crystal & symmetry & case & method & remark & result & experiment \\
\hline
cubic VZn$_3$ & No. 221 & - & rSCAN & - & density of states within about 0.2 eV of the Fermi energy 0.461 states/eV per atom; average electron speed at the Fermi level 3.860 10⁵ m/s & - \\
orthorhombic TaVRe & No. 74 & lattice fixed to that of HfVRe & PBE & - & density of states within about 0.2 eV of the Fermi energy 0.921 states/eV per atom & - \\
tetragonal Pb$_2$RuZrO$_6$ & No. 87 & lattice fixed to that of Pb$_2$RuTiO$_6$ & PBEsol & - & density of states within about 0.2 eV of the Fermi energy 0.311 states/eV per atom; degree of spin polarisation around E$_F$ -61.20 %; largest single-site spin moment (m$_{max}$) 1.314 μ_B & - \\
L12 ThRh$_3$ & - & - & r2SCAN & - & density of states within about 0.2 eV of the Fermi energy 0.835 states/eV per atom; average electron speed at the Fermi level 4.617 10⁵ m/s; modulus of rigidity (Hill average) 78.59 GPa; Hill Young's modulus E$_H$ 206.3 GPa; c$_{11}$ 276.0 GPa; c$_{12}$ 137.0 GPa & - \\
rhombohedral Mn$_2$NF & No. 166 & - & PBE & not the ground state & density of states within about 0.2 eV of the Fermi energy 0.534 states/eV per atom; average electron speed at the Fermi level 2.596 10⁵ m/s; largest single-site spin moment (m$_{max}$) 2.902 μ_B & - \\
orthorhombic NbTiO$_4$ & No. 65 & - & PBE & - & density of states within about 0.2 eV of the Fermi energy 0.558 states/eV per atom & - \\
monoclinic TaMo$_5$ & No. 10 & - & PBE & - & density of states within about 0.2 eV of the Fermi energy 0.506 states/eV per atom & - \\
tetragonal Si$_5$C$_4$Ge & No. 119 & uniaxial strain ∥ [001]: +1% & LDA & - & density of states within about 0.2 eV of the Fermi energy 0.136 states/eV per atom & - \\
trigonal ZrNb$_2$N$_3$ & No. 164 & - & PBE & - & density of states within about 0.2 eV of the Fermi energy 0.423 states/eV per atom & - \\
rhombohedral HAsTe$_3$ & No. 148 & at a pressure of 1 GPa & r2SCAN+D4 & - & density of states within about 0.2 eV of the Fermi energy 0.431 states/eV per atom & - \\
hexagonal CoFe & No. 187 & - & PBEsol & - & density of states within about 0.2 eV of the Fermi energy 1.732 states/eV per atom; average electron speed at the Fermi level 2.513 10⁵ m/s & - \\
MnTe & P63/mmc & - & LDA (VWN) & doubtful & density of states within about 0.2 eV of the Fermi energy 0.509 states/eV per atom & - \\
tetragonal BaLaCo$_2$O$_6$ & No. 123 & -1% (001) biaxial strain & PBEsol & - & density of states within about 0.2 eV of the Fermi energy 0.844 states/eV per atom; degree of spin polarisation around E$_F$ -79.05 %; strain energy E$_s$ 1.993 meV atom⁻¹; average in-plane stress (tensile positive) -2.107 GPa & - \\
trigonal AuAg$_3$In$_4$ & No. 156 & - & PBEsol & - & density of states within about 0.2 eV of the Fermi energy 0.317 states/eV per atom & - \\
β-FeB & - & under biaxial strain of +1.6% in the (001) plane, other dimensions fixed & r2SCAN & - & density of states within about 0.2 eV of the Fermi energy 0.586 states/eV per atom; degree of spin polarisation around E$_F$ -41.73 %; largest single-site spin moment (m$_{max}$) 2.056 μ_B & unstrained FeB (Pnma): ordered moment 1.1 μB (for Fe, 4 K, magnetisation) \\
hexagonal MoReSe$_4$ & No. 187 & - & r2SCAN+rVV10 & - & density of states within about 0.2 eV of the Fermi energy 0.390 states/eV per atom; degree of spin polarisation around E$_F$ 61.97 %; largest single-site spin moment (m$_{max}$) 0.828 μ_B & - \\